DFT results

## delta-gallium selenide in P63mc
rev-vdW-DF2 results
average volume per atom: 25.0 Å^3/atom
experiment: volume 24.41 Å³/atom (diffraction)

## AlGa3S4Sn4 in Pm
r2SCAN+rVV10 results
mean distance d_avg of the 3 nearest atoms from the S site: 2.299 angstrom

## CdCs2HSb in P21/m, in the Cs2CdAsH lattice
r2SCAN meta-GGA results
average nearest-neighbor distance: 2.537 angstrom
mean distance d_avg of the 2 nearest atoms from the Sb site: 2.720 angstrom

## Rh7Zn in Fm-3m
HSE12s results
density of states N(E) averaged over approximately E_F ± 0.2 eV: 0.614 states/eV per atom
G_VRH: 140.8 GPa
Young's modulus (Voigt–Reuss–Hill average): 359.8 GPa
C11: 408.3 GPa
C12: 199.7 GPa
C44: 172.2 GPa

## Ba2MgNZn in P4/mmm
rev-vdW-DF2 results
density of states N(E) averaged over approximately E_F ± 0.2 eV: 0.658 states/eV per atom

## AsB3InP3 in Cm
PET-OMat-S (machine-learned potential) results
Debye temperature from elastic constants: 495.9 K

## BaGe3O4 in P-62c
DD-PBE0 results
calculated VBM–CBM gap: 3.37 eV

## ordered Mg0.5Zn0.5Se in R3m, +2.4% (10-10) biaxial strain
DFT (PBEsol) results
calculated VBM–CBM gap: 1.35 eV